Calculated properties

## HfZr4S10 [C2/m]
WC results
calculated E<sub>gap</sub>: 0.76 eV

## Ti2Cd [Fmmm]
r2SCAN+SOC results
calculated E<sub>gap</sub>: 0.00 eV

## Y3GaO6 [Cmc21], at 4 GPa
DD-r2SCANH+SOC results
calculated E<sub>gap</sub>: 6.77 eV
experimental value: Y3GaO6 (Cmc21) at ambient pressure: band gap = 5.49 eV (powder, UV-visible absorption)

## BaZnO<sub>2</sub> [Cmcm, #63]
HSE06 results
calculated E<sub>gap</sub>: 3.87 eV

## V<sub>2</sub>MoPd [P4/nmm, #129]
r2SCAN-L results
calculated E<sub>gap</sub>: 0.00 eV

## Ba2MgAlBO6 [R3m]
r2SCAN results
calculated E<sub>gap</sub>: 4.35 eV

## B<sub>2</sub>Al<sub>4</sub>AsSb<sub>5</sub> [P3m1, #156], shear strain of +6.75% between the [0001] and [1-100] directions
BLYP results
calculated E<sub>gap</sub>: 0.00 eV

## RuGa<sub>2</sub> [Fddd, #70]
HSE06 results
calculated E<sub>gap</sub>: 0.60 eV
experimental value: band gap = 0.42 eV (thermal gap)

## beta-Ga2O3 [C2/m], -2.4% uniaxial strain along [100]
HSE06 results
calculated E<sub>gap</sub>: 4.18 eV
experimental value: unstrained Ga2O3 (C2/m): band gap = 4.9 eV (bulk)

## L12 ZnPt3 [Pm-3m]
HSE06 results
calculated E<sub>gap</sub>: 0.00 eV

## Sr2ZnSbBi [Pmmn]
HSE06 results
calculated E<sub>gap</sub>: 0.28 eV

## KScSe<sub>2</sub> [R3m, #160]
RS-DDH results
calculated E<sub>gap</sub>: 2.63 eV

## SnSiGe2 [P3m1]
AM05 results
calculated E<sub>gap</sub>: 0.00 eV

## PdNO<sub>2</sub>F<sub>6</sub> [Cmmm, #65], under 1.5 GPa
rVV10 results
calculated E<sub>gap</sub>: 0.00 eV

## AgAl5 [P-1]
HSE06 results
calculated E<sub>gap</sub>: 0.00 eV

## LuGa<sub>2</sub>Ge<sub>2</sub> [I4/mmm, #139], lattice parameters set to LaGa<sub>2</sub>Ge<sub>2</sub> values
r2SCAN+D3(BJ)-ATM results
calculated E<sub>gap</sub>: 0.00 eV

## Nb<sub>4</sub>ZnC<sub>2</sub>P [P-6m2, #187]
r2SCAN results
calculated E<sub>gap</sub>: 0.00 eV

## TlF [P4/nmm, #129], under 1.5 GPa
DD-PBE0+SOC results
calculated E<sub>gap</sub>: 3.69 eV

## AgAuSrSnCl<sub>6</sub> [R3, #146]
DD-RSH-CAM+SOC results
calculated E<sub>gap</sub>: 4.89 eV

## Zr<sub>2</sub>TaNbGe<sub>2</sub> [Immm, #71]
SCAN+rVV10 results
calculated E<sub>gap</sub>: 0.00 eV

## KIrS<sub>2</sub> [R3m, #160], +3% [0001] uniaxial strain
evGW@r2SCAN results
calculated E<sub>gap</sub>: 2.28 eV

## Pb4SnSTe4 [R3m]
HSE06 results
calculated E<sub>gap</sub>: 0.68 eV

## SnSi<sub>4</sub>C [Imm2, #44]
PBEsol results
calculated E<sub>gap</sub>: 0.00 eV

## Si<sub>4</sub>C<sub>3</sub>Ge [Pmm2, #25], biaxially strained by +2% in the (001) plane
HSE06 results
calculated E<sub>gap</sub>: 0.00 eV

## LuGaTe<sub>3</sub> [Cmc2<sub>1</sub>, #36]
HSE06+D3(BJ) results
calculated E<sub>gap</sub>: 0.94 eV

## Sr<sub>2</sub>Ir<sub>2</sub>InSi [P4mm, #99]
HSE06 results
calculated E<sub>gap</sub>: 0.00 eV

## BaMoSe<sub>4</sub> [I4<sub>1</sub>/a, #88]
MN12-SX results
calculated E<sub>gap</sub>: 1.38 eV

## Mg<sub>2</sub>SSe [R-3m, #166], biaxially strained by -3% in the (0001) plane
r2SCAN results
calculated E<sub>gap</sub>: 2.45 eV

## Ag<sub>2</sub>GaBSe<sub>4</sub> [I-4, #82]
HSE06 results
calculated E<sub>gap</sub>: 1.92 eV

## MgCd<sub>2</sub>HgTe<sub>4</sub> [Amm2, #38]
HSE06 results
calculated E<sub>gap</sub>: 1.22 eV

## La<sub>2</sub>CuAl<sub>3</sub> [Cm, #8]
r2SCAN+SOC results
calculated E<sub>gap</sub>: 0.00 eV

## YCuNiB<sub>2</sub>C [I-4m2, #119]
PBEsol results
calculated E<sub>gap</sub>: 0.00 eV